With DFT-HSE06, we obtain for tetragonal ordered InP0.6As0.4 [I-4m2] a calculated band gap of 0.94 eV. Experiment gives InP0.6As0.4 (alloy, F-43m) a band gap of 0.93 eV (film, 4 K, photoluminescence).

With DFT-PBEsol, we obtain for monoclinic Mg4InGaAs2N8 [Pm] an elastic Debye temperature of 568.9 K.

Calculations on LuZrTi2P2 [I4mm] (+0.75% biaxial strain in the (001) plane) with MACE-MPA-0 (machine-learned potential) yield an energy relative to the unstrained cell of 1.681 meV/atom and a mean in-plane stress, positive in tension of 2.052 GPa.

With DFT-r2SCAN, we obtain for Sr2As2O2S3 [C2/m] a formation energy of -1.62 eV/atom.

With DFT-r2SCAN, we obtain for orthorhombic Ca2PdSi [Amm2] an electron-phonon coupling constant λ of 0.526 and an electrons' mean free path at 300 K of 4.331 nm.

Calculations on rhombohedral ordered Sn0.75Ge0.25O2 [R-3] with DFT-r2SCAN yield a lowest optical phonon at the zone centre (negative if imaginary) of 98.85 cm⁻¹, a mean lattice thermal conductivity at 300 K of 11.54 W/(m K), a lattice thermal conductivity across the c axis at 300 K of 11.63 W/(m K), a lattice thermal conductivity along the c axis at 300 K of 11.37 W/(m K) and a mean lattice thermal conductivity at 300 K with a single isotope of each element of 11.82 W/(m K).

With rVV10, we obtain for hexagonal YFI2 [P6_3/mmc] a calculated smallest direct gap of 2.491 eV.

Calculations on AgInAu2 [Pmm2] with WC yield a density of states within about 0.2 eV of the Fermi level of 0.344 states/eV per atom and a mean Fermi velocity of 9.732 10⁵ m/s.